Computed values

[PET-MAD-S 1.6 (machine-learned potential)] orthorhombic Hf1 P2 S2 Zr1 [Imm2, No. 44]: lowest zone-centre optic mode frequency (negative when imaginary) = 113.7 cm^-1
[HSE06 hybrid DFT] hexagonal ZnSe (zinc(II) selenide) [P6_422, No. 181]: mean atomic volume = 21 Å3/atom; vs observed: ZnSe (F-43m): volume 22.55 Å³/atom (diffraction)
[DFT (PBEsol)] trigonal Be1 Cd3 S3 Te1 [P3m1, No. 156]: G_H = 7.37 GPa, Hill Young's modulus E_H = 21.18 GPa, C11 = 58.11 GPa, C12 = 54.76 GPa, C13 = 43.30 GPa, C33 = 121.1 GPa
[PBEsol+D3(BJ)+SOC] Po3TeSe8 [P2/m] (remark: doubtful: it includes the strain energy of another functional's geometry): E_mix (ref. TeSe2 and PoSe2, both R-3m) = 1.610 meV per atom